Calculated properties

Q: What does r2SCAN give for Ge substituting for Sb in Hf6NiSb2 in P31m (1 in 6)?
A: The electronic DOS in a window of about ±0.4 eV centered on the Fermi energy is 0.582 states/eV per atom.

Task: estimate the PBE+D3(BJ) result for ordered Sb2Se0.5Te2.5 in P-1.
Answer: cell volume per atom 30.6 Å3/atom

Q: What does r²SCAN+D3(BJ) give for a thin film exposing the (110) face of caesium (about 8 Å thick, with Ba for the outermost Cs)?
A: The work function is 2.42 eV.

Q: What does PBEsol give for the (11-20) facet of GaAlNAs in P3m1 (3.6 Å film)?
A: The E_vac − E_VBM is 5.52 eV.

Q: What does PET-MAD-S 1.6 (machine-learned potential) give for the (11-20) facet of Cd3SeTe2 in P3m1 (4.6 Å film)?
A: The γ_surf is 0.24 J m⁻².

Q: What does PBE give for the (110) facet of burnt lime (8.6 Å film)?
A: The mean nearest-neighbour distance is 2.311 Å, the geometric slab thickness excluding atomic radii is 6.606 Å and the shortest interatomic distance is 2.281 Å.

Task: estimate the PET-OMAD-S (machine-learned potential) result for Hf2Si2SeS in P4mm.
Answer: modulus of rigidity (Hill average) 79.66 GPa, E_Hill 197.8 GPa, elastic stiffness constant C11 232.5 GPa, elastic stiffness constant C12 94.27 GPa, elastic stiffness constant C13 83.45 GPa and elastic stiffness constant C33 175.3 GPa

Task: estimate the MACE-MPA-0 (machine-learned potential) result for the (010) facet of TiMo3N2 in Imm2 (4.2 Å film).
Answer: γ_surf 1.96 J m⁻²

In experiments on Te (P3121), a = 4.457, c = 5.927 Å (hexagonal).
Task: estimate the PBE+D3(BJ) result for tellurium-I (remark: doubtful: the k-mesh, or the interpolation on it, may be too coarse).
Answer: a-axis length 4.373 Å and lattice parameter c 5.937 Å

Q: What does PBE give for the (110) facet of CoCuAl in F-43m (7.8 Å film)?
A: The mean nearest-neighbour distance is 2.353 Å, the geometric slab thickness excluding atomic radii is 6.119 Å and the shortest interatomic distance is 2.278 Å.

Q: What does LDA give for Ge-site P in ordered Sn0.375Si0.125Ge0.5 in P-43m (6.25% P)?
A: The electronic DOS in a window of about ±0.4 eV centered on the Fermi energy is 0.138 states/eV per atom.

Task: estimate the PBEsol result for a neutral Mo vacancy (site 2 of 2) in WMo2CrN4 in P3m1 (32-atom cell, from the pure elements) (remark: doubtful: it includes the strain energy of another functional's geometry).
Answer: defect formation energy 1.05 eV

Q: What does LDA give for Ti-site vanadium in barium metatitanate in Pm-3m (25% V)?
A: The a-axis length is 3.922 Å, the average distance from the dopant site to its 6 nearest neighbors is 1.923 Å and the volume change per atom is -1.339 %.

Q: What does GLLB-SC give for SnSSe in P3m1?
A: The theoretical minimum direct energy gap is 1.594 eV.

In the lab, Ti (P6/mmm) shows a = 4.625, c = 2.813 Å (ω). In the lab, Ti (α, hexagonal close-packed, P63/mmc) shows a density of 4.51 g/cm³ (298 K).
Q: What does PBE give for omega-titanium?
A: The a-axis length is 4.580 Å, the lattice parameter c is 2.831 Å, the volumetric mass density is 4.635 g/cm3, the mean nearest-neighbour distance is 2.707 Å and the shortest interatomic distance is 2.645 Å.

Q: What does PET-OMAD-S (machine-learned potential) give for the (110) facet of titanium(III) nitride (10.4 Å film)?
A: The γ_surf is 3.04 J m⁻².

Q: What does PET-MAD-S 1.6 (machine-learned potential) give for the (100) facet of dicesium trisulfide in Cmc21 (15.7 Å film)?
A: The γ_surf is 0.20 J m⁻².

Q: What does revPBE give for the (11-20) surface of LuCoTeSe in P3m1 (5.6 Å film)?
A: The work function is 3.32 eV.

Task: estimate the PBEsol result for a two-dimensional structure of Mo3WSe2Te6.
Answer: ΔE_f -0.27 eV per atom

Q: What does PBE give for the (11-20) surface of NaNCO in R3m (8.6 Å film)?
A: The E_vac − E_VBM is 6.07 eV.

Q: What does HSE06@PBE give for the (110) surface of MgZnTe2 in Pmc21 (3.9 Å film)?
A: The theoretical E_gap is 3.22 eV.

Q: What does PET-OMat-S (machine-learned potential) give for a neutral Ag-on-Cu antisite in CuAgBr2 in P-4m2 (32-atom cell, from the pure elements)?
A: The defect formation energy is -0.22 eV.

Task: estimate the LAK result for the (11-20) facet of AlGaO3 in R3c (9.8 Å film).
Answer: E_vac − E_VBM 7.44 eV

Q: What does PBEsol give for PtCuAl2 in P4mm?
A: The electronic DOS in a window of about ±0.4 eV centered on the Fermi energy is 0.322 states/eV per atom.

Task: estimate the r2SCAN result for the (100) facet of Ag3In in C2/m (5.0 Å film) (remark: doubtful: it includes the strain energy of another functional's geometry).
Answer: γ_surf 0.73 J m⁻²

Task: estimate the r2SCAN result for the (10-10) facet of HfTi2C3 in P-3m1 (5.5 Å film).
Answer: electronic DOS in a window of about ±0.2 eV centered on the Fermi energy 0.686 states/eV per atom

Task: estimate the LDA result for the (100) facet of LaAuSb2 in P4/nmm (6.6 Å film).
Answer: mean nearest-neighbour distance 2.912 Å, geometric slab thickness excluding atomic radii 5.141 Å and shortest interatomic distance 2.695 Å

Q: What does r2SCAN give for a two-dimensional structure of 1T-titanium(IV) selenide in P-3m1 (2 layers)?
A: The work function is 5.48 eV.

Task: estimate the LDA result for the (100) surface of Ni2AlBi in Pmn21 (7.9 Å film).
Answer: theoretical E_gap 0.00 eV

Q: What does PBEsol give for S substituting for F in MgF2 in Pa-3 (1 in 16)?
A: The a-axis length is 5.053 Å, the average distance from the dopant site to its 3 nearest neighbors is 2.330 Å and the volume change per atom is 6.816 %.

Measurements on InN (P63mc) find a volume of 15.39 Å³/atom (diffraction).
Task: estimate the PBEsol result for rock-salt InN in Fm-3m.
Answer: cell volume per atom 12.6 Å3/atom

Task: estimate the r²SCAN+D3(BJ) result for the (110) facet of LaSO in Cmce (10.7 Å film).
Answer: electron affinity (EA) 1.61 eV